Relaxed structures from a DFT study of B on Si's site in SiC (F-43m)

They can include metastable forms and reference structures, such as a clean host or a free molecule. Learned potentials proposed many of the starting structures, and made any amorphous part.

A periodic cell (BC36Si35, net moment 1 μB), relaxed in HSE06 with forces of up to 0.18 eV/Å left:
72
Lattice="0 -4.3567 8.7134 8.7134 0 4.3567 -4.3567 8.7134 0" pbc="T T T"
B -4.185 8.545 0.171
C 1.014 1.002 1.014
C -1.088 3.267 1.089
Si 2.164 -0.011 2.164
Si -0.005 2.142 2.154
Si 2.174 4.35 2.175
Si -2.175 4.354 2.181
Si 0.004 6.533 2.181
C 1.09 -1.091 3.272
C -1.093 1.091 3.274
C 3.255 1.087 3.255
C 1.082 3.249 3.254
C -1.088 5.445 3.268
C 3.266 5.439 3.264
C 1.092 7.624 3.269
Si 0.002 0.002 4.359
Si 4.353 0 4.351
Si -2.181 2.183 4.364
Si 2.174 2.175 4.353
Si 6.532 2.181 4.371
Si 0.002 4.357 4.357
Si 4.356 4.355 4.358
Si -2.175 6.532 4.36
Si 2.216 6.56 4.351
C 3.268 -1.088 5.445
C 1.086 1.09 5.449
C 5.443 1.087 5.442
C 3.266 3.264 5.442
C -3.267 5.445 5.447
C 5.448 5.442 5.446
C 1.108 5.46 5.438
C 3.358 7.698 5.371
C -1.102 3.275 5.463
Si 0.015 -2.175 6.534
Si 4.365 -2.175 6.531
Si 2.179 0 6.537
Si 6.572 0.006 6.508
Si -0.003 2.184 6.539
Si 4.357 2.177 6.535
Si 2.183 4.361 6.53
Si 4.369 6.549 6.521
Si -2.202 4.362 6.573
C 1.086 -1.087 7.626
C 5.461 -1.08 7.609
C -1.101 1.102 7.627
C 3.267 1.089 7.624
C 1.094 3.271 7.623
C 5.445 3.268 7.624
C -1.081 5.448 7.623
C 3.271 5.459 7.612
C -3.341 3.342 7.714
Si 2.153 -2.213 8.707
Si 6.539 -2.173 8.706
Si -0.005 0.005 8.714
Si 4.356 0.001 8.713
Si -2.191 2.193 8.724
Si 2.181 2.179 8.713
Si 0.004 4.355 8.713
Si 4.359 4.362 8.71
C 5.449 -3.26 9.798
C 3.253 -1.105 9.793
C 7.616 -1.083 9.803
C 1.089 1.089 9.801
C 5.437 1.105 9.818
C -1.084 3.267 9.805
C 3.271 3.271 9.8
Si 4.35 -2.18 10.887
Si 6.53 0.009 10.895
Si 4.352 2.205 10.928
Si 2.178 4.341 10.89
C 7.565 -3.207 11.922
C 5.44 -1.089 11.974

A periodic cell (BC36Si35, net moment 1 μB), relaxed in DD-RSH-CAM with forces of up to 0.23 eV/Å left:
72
Lattice="0 -4.3567 8.7134 8.7134 0 4.3567 -4.3567 8.7134 0" pbc="T T T"
B -4.183 8.544 0.172
C 1.014 1.002 1.014
C -1.088 3.267 1.089
Si 2.165 -0.011 2.165
Si -0.005 2.142 2.154
Si -2.174 4.354 2.181
Si 2.175 4.35 2.175
Si 0.004 6.533 2.182
C 1.09 -1.091 3.272
C -1.093 1.091 3.274
C 3.255 1.087 3.255
C 1.082 3.249 3.254
C -1.087 5.445 3.268
C 3.266 5.438 3.264
C 1.092 7.624 3.269
Si 0.002 0.002 4.359
Si 4.353 0 4.351
Si -2.18 2.183 4.364
Si 2.174 2.175 4.353
Si 6.531 2.182 4.372
Si 0.002 4.357 4.357
Si 4.356 4.356 4.358
Si -2.174 6.532 4.361
Si 2.216 6.56 4.351
C 3.268 -1.088 5.445
C 1.086 1.09 5.449
C 5.443 1.088 5.442
C 3.267 3.264 5.442
C -3.267 5.445 5.447
C 5.448 5.441 5.446
C 1.108 5.46 5.439
C 3.358 7.699 5.371
C -1.102 3.275 5.463
Si 0.015 -2.174 6.533
Si 4.365 -2.175 6.531
Si 2.179 0 6.537
Si 6.572 0.007 6.508
Si -0.003 2.184 6.539
Si 4.357 2.177 6.535
Si 2.183 4.361 6.53
Si 4.369 6.548 6.521
Si -2.202 4.362 6.573
C 1.086 -1.087 7.626
C 5.46 -1.08 7.609
C -1.101 1.101 7.626
C 3.267 1.089 7.624
C 1.094 3.27 7.623
C 5.445 3.268 7.624
C -1.08 5.448 7.623
C 3.271 5.458 7.612
C -3.341 3.342 7.714
Si 2.153 -2.213 8.707
Si 6.538 -2.173 8.705
Si -0.005 0.005 8.714
Si 4.356 0.002 8.713
Si -2.191 2.193 8.725
Si 2.181 2.178 8.713
Si 0.003 4.355 8.713
Si 4.359 4.362 8.71
C 5.448 -3.26 9.797
C 3.253 -1.105 9.793
C 7.615 -1.082 9.802
C 1.089 1.089 9.801
C 5.437 1.106 9.818
C -1.084 3.266 9.805
C 3.27 3.271 9.8
Si 4.35 -2.18 10.887
Si 6.53 0.009 10.894
Si 4.352 2.205 10.928
Si 2.177 4.341 10.889
C 7.562 -3.204 11.919
C 5.44 -1.088 11.973

A periodic cell (BC36Si35, charge +1, net moment 2 μB), relaxed in DD-RSH-CAM with forces of up to 0.16 eV/Å left:
72
Lattice="0 -4.3567 8.7134 8.7134 0 4.3567 -4.3567 8.7134 0" pbc="T T T"
B -4.161 8.519 0.195
C 1.022 0.989 1.02
C -1.085 3.265 1.093
Si 2.173 -0.015 2.169
Si -0.003 2.131 2.15
Si -2.173 4.349 2.184
Si 2.176 4.345 2.174
Si 0.007 6.527 2.182
C 1.097 -1.093 3.274
C -1.087 1.093 3.276
C 3.258 1.093 3.258
C 1.082 3.252 3.252
C -1.082 5.447 3.271
C 3.268 5.444 3.265
C 1.091 7.632 3.268
Si 2.217 6.563 4.347
Si 0.002 -0.004 4.353
Si 4.353 0.001 4.351
Si 2.173 2.172 4.353
Si 6.528 2.181 4.373
Si 0.006 4.353 4.357
Si 4.354 4.352 4.359
Si -2.172 6.528 4.36
C 3.272 -1.085 5.447
C 5.445 1.092 5.446
C 3.268 3.266 5.445
C -3.263 5.446 5.449
C 1.111 5.471 5.438
C 3.364 7.704 5.374
C 1.089 1.09 5.45
C -1.1 3.278 5.463
C 5.453 5.438 5.451
Si 0.016 -2.173 6.526
Si 2.179 -0.007 6.539
Si 6.569 0.006 6.509
Si -0.004 2.177 6.536
Si 4.355 2.171 6.54
Si 2.181 4.358 6.528
Si 0.007 6.535 6.534
Si 4.369 6.545 6.521
Si -2.202 4.36 6.571
C 1.089 -1.089 7.629
C 5.462 -1.075 7.61
C -1.098 1.102 7.628
C 3.267 1.09 7.628
C 1.094 3.272 7.62
C 5.447 3.269 7.628
C -1.082 5.45 7.621
C 3.269 5.463 7.611
C -3.337 3.347 7.718
Si 2.153 -2.225 8.708
Si 6.534 -2.175 8.705
Si -0.005 -0.004 8.714
Si 4.356 -0.002 8.718
Si -2.191 2.185 8.725
Si 2.181 2.174 8.715
Si 6.533 2.177 8.718
Si -0.002 4.35 8.707
Si 4.355 4.362 8.707
C 5.44 -3.261 9.789
C 3.252 -1.105 9.793
C 7.62 -1.079 9.803
C 1.089 1.091 9.801
C 5.44 1.113 9.823
C -1.081 3.264 9.806
C 3.27 3.276 9.798
Si 4.351 -2.184 10.885
Si 6.527 0.004 10.895
Si 4.346 2.207 10.928
Si 2.167 4.345 10.877
C 7.544 -3.187 11.896
C 5.441 -1.087 11.979

A periodic cell (BC36Si35, charge +1), relaxed in DD-RSH-CAM with forces of up to 0.20 eV/Å left:
72
Lattice="0 -4.3567 8.7134 8.7134 0 4.3567 -4.3567 8.7134 0" pbc="T T T"
B -4.142 8.497 0.214
C 1.004 1.001 1.003
C -1.091 3.268 1.093
Si 2.177 -0.019 2.172
Si -0.002 2.138 2.16
Si 2.175 4.345 2.174
Si -2.174 4.351 2.191
Si 0.004 6.522 2.182
C 1.092 -1.09 3.27
C -1.097 1.094 3.275
C 3.259 1.089 3.256
C 1.082 3.247 3.252
C -1.087 5.443 3.269
C 3.265 5.437 3.262
C 1.093 7.62 3.267
Si 0.012 0.009 4.357
Si 4.356 -0.003 4.352
Si -2.18 2.182 4.368
Si 2.174 2.177 4.354
Si 6.518 2.195 4.396
Si 0.004 4.353 4.359
Si 4.348 4.358 4.366
Si -2.164 6.531 4.363
Si 2.218 6.552 4.352
C 3.273 -1.088 5.445
C 1.091 1.088 5.449
C 5.442 1.089 5.444
C 3.266 3.263 5.445
C -3.264 5.449 5.447
C 5.445 5.442 5.449
C 1.11 5.46 5.437
C 3.361 7.71 5.362
C -1.102 3.273 5.464
Si 0.041 -2.16 6.523
Si 2.187 0.002 6.537
Si 6.576 0.007 6.515
Si -0.002 2.18 6.536
Si 4.354 2.178 6.54
Si 2.181 4.36 6.53
Si 0.014 6.537 6.532
Si 4.376 6.539 6.532
Si -2.196 4.357 6.576
C 1.091 -1.085 7.627
C 5.463 -1.079 7.609
C -1.101 1.097 7.626
C 3.27 1.087 7.626
C 1.094 3.266 7.621
C 5.443 3.269 7.628
C -1.077 5.45 7.621
C 3.27 5.46 7.613
C -3.349 3.349 7.718
Si 2.159 -2.217 8.708
Si 6.542 -2.173 8.706
Si -0.003 0.002 8.717
Si 4.358 0 8.714
Si -2.184 2.178 8.731
Si 2.18 2.171 8.709
Si 0 4.342 8.705
Si 4.361 4.36 8.712
C 5.446 -3.255 9.794
C 3.255 -1.109 9.792
C 7.609 -1.074 9.796
C 1.091 1.085 9.801
C 5.436 1.107 9.82
C -1.084 3.262 9.803
C 3.27 3.268 9.799
Si 4.349 -2.181 10.888
Si 6.53 0.01 10.896
Si 4.352 2.197 10.931
Si 2.168 4.313 10.877
C 7.497 -3.138 11.853
C 5.433 -1.082 11.968
